Calculations on TiSiC2 (11-20) (space group R3m, rhombohedral) (4.8 Å thick film) with LDA yield an ionisation energy of 4.15 eV. With PBEsol+D3(BJ), we obtain for a two-dimensional structure of Mg2BrCl3 (space group C2/m, monoclinic) (1L) an ionisation energy of 8.16 eV. With PBE0@PBE, we obtain for wurtzite ZnS (10-10) (space group P63mc, hexagonal) (6.7 Å thick film) an ionisation energy of 7.25 eV. In experiments on ZnS (phase not stated), the ionisation energy is 7.5 eV. With PBE+D3, we obtain for the (11-20) surface of GaAl3N4 (space group P3m1) (6.3 Å film) an ionisation energy of 5.88 eV. Calculations on a sheet of SrBiS2F (space group P4/nmm) (2 layers) with r2SCAN+D3(BJ) yield an ionisation energy of 5.28 eV. With PBE+D4, we obtain for a two-dimensional structure of P2Se3 (space group P21/c, monoclinic) (2-layer-thick film) an ionisation energy of 5.28 eV. With HSE06@PBE, we obtain for a two-dimensional structure of InGaSSe (space group R3m, rhombohedral) (2-layer-thick film) (remark: doubtful) an ionisation energy of 6.62 eV. Calculations on the (100) surface of In4AlSb5 (space group Imm2) (9.1 Å film) with PBE yield an ionisation energy of 4.47 eV. With r2SCAN, we obtain for the (110) surface of cristobalite-like GeSe2 (space group I-42d) (10.2 Å film) an ionisation energy of 6.33 eV. With WC, we obtain for the (111) surface of diamond cubic Si (space group Fd-3m) (18.8 Å film, hydrogen-capped) an ionisation energy of 4.71 eV. Calculations on a two-dimensional structure of scacchite (MnCl2) (space group R-3m, rhombohedral) (3-layer-thick film) with PBEsol (remark: not the ground state) yield an ionisation energy of 6.23 eV. With LDA, we obtain for ilmenite-type ZnGeO3 (11-20) (5.0 Å thick film) an ionisation energy of 7.37 eV. Calculations on anatase-type ZrO2 (001) (space group I41/amd, tetragonal) (8.1 Å thick film) with PBE yield an ionisation energy of 5.95 eV. With PBE+D3, we obtain for a two-dimensional structure of PbSnO2 (space group P4/nmm, tetragonal) (4-layer-thick film) an ionisation energy of 3.43 eV. Calculations on the (100) surface of chalcostibite CuSbS2 (space group Pnma) (9.0 Å film) with r2SCAN+rVV10 yield an ionisation energy of 5.14 eV. In the lab, CuSbS2 (Pnma) shows an ionisation energy of 4.98 eV (XPS). With PBE, we obtain for PbCdSTe (11-20) (space group R3m, rhombohedral) (4.3 Å thick film) an ionisation energy of 5.28 eV. With PBEsol, we obtain for KCl (001) (9.3 Å thick film) an ionisation energy of 6.23 eV. When KCl (Fm-3m) is measured, the ionisation energy is 8.6 eV (slow-electron absorption). With r2SCAN, we obtain for the (11-20) surface of K4HgP2 (space group R-3m) (5.6 Å film) an ionisation energy of 2.10 eV. Calculations on the (110) surface of HfNF (space group F-43m) (12.7 Å film) with AM05 yield an ionisation energy of 4.80 eV. Calculations on a two-dimensional structure of 4H-GaSe (1L) with PBE+D3(BJ) yield an ionisation energy of 5.83 eV. Experiment gives GaSe (phase not stated) an ionisation energy of 5.4 eV. With LDA, we obtain for SnSi3 (100) (space group P2/m, monoclinic) (H-terminated 22.8 Å slab) an ionisation energy of 4.42 eV. Calculations on BiS2 (001) (space group C2/m, monoclinic) (13.2 Å thick film) with PBE yield an ionisation energy of 5.07 eV. Calculations on HgZnO2 (110) (space group Cmmm, orthorhombic) (18.3 Å thick film) with PBE yield an ionisation energy of 5.70 eV. Calculations on a two-dimensional structure of Pb3SnO4 (space group Pmm2, orthorhombic) (2-layer-thick film) with HSE06@PBE (remark: doubtful) yield an ionisation energy of 5.33 eV. Calculations on the (100) surface of θ-Al2O3 (space group C2/m) (22.9 Å film) with LDA yield an ionisation energy of 7.11 eV. With PBE0@PBE, we obtain for the (110) surface of zinc-blende SiGe (space group F-43m) (4.0 Å film, hydrogen-capped) an ionisation energy of 5.82 eV. Calculations on a two-dimensional structure of WSSe (space group R3m, rhombohedral) (1L) with MS2 (remark: doubtful) yield an ionisation energy of 5.90 eV. With HSE03, we obtain for a sheet of GaGeTe an ionisation energy of 5.24 eV. Calculations on the (100) surface of Mg2SnO4 (space group Pbam) (7.8 Å film) with PBEsol yield an ionisation energy of 6.54 eV. With r2SCAN, we obtain for Ga5P2As3 (11-20) (space group R3m, rhombohedral) (6.0 Å thick film) an ionisation energy of 5.40 eV. Calculations on LiP5 (100) (space group Pna21, orthorhombic) (15.8 Å thick film) with PBE (remark: doubtful: the cells may differ in a second way, such as a distortion that only some of them made, so their differences needn't come from the stated change) yield an ionisation energy of 4.55 eV. Calculations on Ga2AlP2As (010) (space group Cm, monoclinic) (5.9 Å thick film) with PBE0@PBE yield an ionisation energy of 6.16 eV.